Calculated properties

Hf2CN (R-3m), (11-20) surface, 6.4 Å film / DFT-PBE / DOS near E_F (about ±0.2 eV) 0.475 states/eV per atom
(1 1 0) BCT-zinc oxide surface, thickness t = 13.7 Å / DFT-PBEsol / conduction band minimum below the vacuum level 4.99 eV; vs measured: ZnO (wurtzite, P63mc): electron affinity 4.35 eV
(1 1 0) gallium phosphide surface, thickness t = 7.7 Å / HSE06@PBE / VBM depth below vacuum 5.81 eV; vs measured: ionisation energy 6.01 eV ((110) face)
Sc3CdAg2Sn3 (Amm2) / DFT-r2SCAN (remark: doubtful: it includes the strain energy of another functional's geometry) / formation energy per atom -0.45 eV atom⁻¹
YbSi (Cmcm), (001) surface, 11.5 Å film / DFT-r2SCAN / E_surf 0.95 J/m^2
WSnSe4 (#187), substitutional antimony on the selenium site (next to 3 W), dopant: Sb, 6.25% / DFT (LDA) (remark: doubtful: the average over energy may be far from the value at the Fermi level itself, and can even change the other way) / DOS near E_F (about ±0.4 eV) 0.342 states/eV per atom
FeCo4 (C2/m), (100) surface, 7.1 Å film / DFT-PBE (remark: doubtful: it includes the strain energy of another functional's geometry) / E_surf 2.84 J/m^2
InGaSSe (#160), freestanding sheet, 2-layer / PET-OMAD-S+D3(BJ) (machine-learned potential) / cleavage energy 0.48 J/m^2
(1 0 0) copper diselenide surface (#58), thickness t = 12.7 Å / DFT-PBEsol / work function Φ 5.07 eV
(1 0 0) SrCu2S2 surface (#139), thickness t = 11.2 Å / DFT (LDA) / conduction band minimum below the vacuum level 3.48 eV
Rb5H4Cl (I4/mmm), (001) surface, 9.3 Å film / PET-OMat-S (machine-learned potential) / E_surf 0.09 J/m^2
1T-hafnium disulfide / PBE+D3(BJ) / average volume per atom 21.6 Å³/atom